1. TaVCo2 (Fm-3m): r2SCAN largest atomic moment 1.53 μB, magnetisation 0.86 T, size of the spin polarisation at Fermi level 68 %, lead of parallel spins over the best other order 25 meV per magnetic atom
2. Gd2BiAuO6 (P-1): r2SCAN largest atomic moment 6.84 μB, magnetisation 0.00 T, lead of parallel spins over the best other order -2 meV per magnetic atom
3. Cu7Rh2O8 (C2/m): r2SCAN largest atomic moment 0.59 μB, magnetisation 0.00 T, size of the spin polarisation at Fermi level 0.0 %, lead of parallel spins over the best other order -11 meV per magnetic atom
4. RbLiMn2P2 (P4/nmm): r²SCAN+rVV10 largest atomic moment 3.85 μB, magnetisation 0.00 T, lead of parallel spins over the best other order -493 meV per magnetic atom
5. Rb3Mn2Ge2O8 (P1): PBE largest atomic moment 3.56 μB, magnetisation 0.00 T, lead of parallel spins over the best other order -2 meV per magnetic atom
6. ZnGaCrO4 (Imma): r²SCAN+U largest atomic moment 2.45 μB, magnetisation 0.00 T, lead of parallel spins over the best other order -10 meV per magnetic atom
7. FeO (I4/m): r²SCAN+U largest atomic moment 3.34 μB, magnetisation 0.00 T, lead of parallel spins over the best other order -58 meV per magnetic atom; vs observed: FeO (Fm-3m): ordered moment = 4.03 μB (for Fe, for the composition Fe₀.₉₉O, at 8 K, by neutron diffraction, on a powder)
8. Li2MnGeO4 (Pmn2_1): r²SCAN+U largest atomic moment 4.08 μB, magnetisation 0.00 T, lead of parallel spins over the best other order -4 meV per magnetic atom
9. Sr3MnSnO7 (I4mm): r²SCAN+U largest atomic moment 2.58 μB, magnetisation 0.00 T, lead of parallel spins over the best other order -17 meV per magnetic atom
10. Ni2Mn5O12 (R-3): PBE largest atomic moment 2.25 μB, magnetisation 0.33 T, lead of parallel spins over the best other order -131 meV per magnetic atom
11. YMnRu (Imma): r2SCAN largest atomic moment 3.58 μB, magnetisation 0.00 T, size of the spin polarisation at Fermi level 0.0 %, lead of parallel spins over the best other order -133 meV per magnetic atom
12. MnVO4 (P-1): r²SCAN+rVV10 largest atomic moment 3.10 μB, magnetisation 0.00 T, lead of parallel spins over the best other order -45.3 meV per magnetic atom